Calculated properties

Task: estimate the rMS-RPBEl result for Hf₂In₂C (space group R-3m, no. 166).
Answer: D(E) averaged from about 0.2 eV below to about 0.2 eV above EF 0.368 states/eV per atom

Task: estimate the LAK result for V2MoSn (space group Ama2) (remark: doubtful: the average over energy may be far from the value at the Fermi level itself, and can even change the other way).
Answer: D(E) averaged from about 0.2 eV below to about 0.2 eV above EF 0.441 states/eV per atom

Task: estimate the optB86b-vdW result for Ag₂CuSbTe₄ (space group I-4, no. 82).
Answer: D(E) averaged from about 0.2 eV below to about 0.2 eV above EF 0.236 states/eV per atom

Task: estimate the r2SCAN+D3(BJ) result for Ce₂GeCl₂ (space group P-3m1, no. 164) (at 4 gigapascals).
Answer: D(E) averaged from about 0.2 eV below to about 0.2 eV above EF 3.467 states/eV per atom, spin polarization P close to the Fermi level 93.27 % and max. atomic spin moment ms 0.762 Bohr magnetons

Q: What does r2SCAN+rVV10 give for Ba₂Mo₂NO₅ (space group P4/mmm, no. 123)?
A: The D(E) averaged from about 0.2 eV below to about 0.2 eV above EF is 0.251 states/eV per atom.

Task: estimate the rSCAN result for TiGe (space group P-6m2, no. 187) (fixed SnGe cell).
Answer: D(E) averaged from about 0.2 eV below to about 0.2 eV above EF 0.994 states/eV per atom, average vF 1.695 10⁵ m/s, spin polarization P close to the Fermi level 16.13 % and max. atomic spin moment ms 1.023 Bohr magnetons

Q: What does WC give for L12 NbRu₃ (space group Pm-3m, no. 221) (under uniaxial strain of +2.4% in the [110] direction)?
A: The D(E) averaged from about 0.2 eV below to about 0.2 eV above EF is 1.170 states/eV per atom and the average vF is 4.548 10⁵ m/s.

Q: What does optPBE-vdW give for MoZn (space group I4/mmm, no. 139) (under biaxial strain of +1% in the (100) plane)?
A: The D(E) averaged from about 0.2 eV below to about 0.2 eV above EF is 0.399 states/eV per atom.

Q: What does HSE06 give for CuPtNi₂Al₂ (space group Amm2, no. 38)?
A: The D(E) averaged from about 0.2 eV below to about 0.2 eV above EF is 0.290 states/eV per atom, the shear modulus (VRH average) is 65.37 GPa, the Hill Young's modulus EH is 174.0 GPa, the νH is 0.331, the polycrystalline P-wave velocity is 5.220 km s⁻¹ and the transverse elastic wave velocity in the polycrystal is 2.626 km s⁻¹.

Q: What does PBEsol give for Zn₈AlGa (space group C2/m, no. 12) (under biaxial strain of -1% in the (001) plane)?
A: The D(E) averaged from about 0.2 eV below to about 0.2 eV above EF is 0.290 states/eV per atom and the ⟨σ∥⟩ (tension positive) is -1.435 GPa.

Task: estimate the BEEF-vdW result for Fe₄CoGa₅ (space group P4/mmm, no. 123) (under biaxial strain of +1% in the (001) plane).
Answer: D(E) averaged from about 0.2 eV below to about 0.2 eV above EF 0.976 states/eV per atom, spin polarization P close to the Fermi level -68.19 % and max. atomic spin moment ms 0.803 Bohr magnetons

Task: estimate the LAK result for Ta₇Mo (space group R-3m, no. 166).
Answer: D(E) averaged from about 0.2 eV below to about 0.2 eV above EF 1.073 states/eV per atom

Q: What does HSE06 give for NbAgGe2 (space group P4/nmm)?
A: The D(E) averaged from about 0.2 eV below to about 0.2 eV above EF is 0.273 states/eV per atom.

Q: What does r2SCAN give for Zr2PtNiSi4 (space group Pm) (+3% biaxial strain in the (100) plane)?
A: The D(E) averaged from about 0.2 eV below to about 0.2 eV above EF is 0.486 states/eV per atom, the strain energy Es is 17.97 meV per atom and the ⟨σ∥⟩ (tension positive) is 5.960 GPa.

Q: What does r2SCAN give for Co₅Ni₃Fe₂ (space group Amm2, no. 38)?
A: The D(E) averaged from about 0.2 eV below to about 0.2 eV above EF is 0.845 states/eV per atom, the spin polarization P close to the Fermi level is -66.07 % and the max. atomic spin moment ms is 2.800 Bohr magnetons.

Q: What does r2SCAN give for Ca3PdGa3Ge2 (space group P-62m)?
A: The D(E) averaged from about 0.2 eV below to about 0.2 eV above EF is 0.302 states/eV per atom.

Q: What does AM05 give for Zr₃Fe₂Cu (space group Cmmm, no. 65) ((001)-plane biaxial strain: +2%, cell clamped out of plane)?
A: The D(E) averaged from about 0.2 eV below to about 0.2 eV above EF is 0.721 states/eV per atom.

Q: What does PBEsol give for Tl₂SiSTe₂ (space group I4mm, no. 107) (remark: doubtful)?
A: The D(E) averaged from about 0.2 eV below to about 0.2 eV above EF is 0.276 states/eV per atom.

Task: estimate the optB86b-vdW result for V5CoSi2 (space group P-4m2).
Answer: D(E) averaged from about 0.2 eV below to about 0.2 eV above EF 0.801 states/eV per atom

Q: What does optPBE-vdW give for 211 MAX phase Nb₂AlC ([1-100], [11-20] shear strain component = +2.4%)?
A: The D(E) averaged from about 0.2 eV below to about 0.2 eV above EF is 0.413 states/eV per atom, the strain energy Es is 2.810 meV per atom and the σ_shear is 2.492 GPa.

Q: What does rVV10 give for 6R-tantalum diselenide?
A: The D(E) averaged from about 0.2 eV below to about 0.2 eV above EF is 0.665 states/eV per atom.

Task: estimate the WC result for CoCuAl (space group I4mm, no. 107) (uniaxial ε_[100] = +1.5%, ε⊥ = 0).
Answer: D(E) averaged from about 0.2 eV below to about 0.2 eV above EF 0.489 states/eV per atom and average vF 3.838 10⁵ m/s

As measured, unstrained Co (P63/mmc) has an ordered moment of 1.71 μB (powder, for Co).
Q: What does PBEsol+SOC give for hcp cobalt (under uniaxial strain of -0.8% in the [1-100] direction)?
A: The D(E) averaged from about 0.2 eV below to about 0.2 eV above EF is 0.862 states/eV per atom, the max. atomic spin moment ms is 1.550 Bohr magnetons and the magnitude of the largest atomic orbital magnetic moment is 0.067 Bohr magnetons.

Q: What does r2SCAN give for MgLa2Cu3Al4 (space group P-4m2) (remark: doubtful)?
A: The D(E) averaged from about 0.2 eV below to about 0.2 eV above EF is 0.628 states/eV per atom.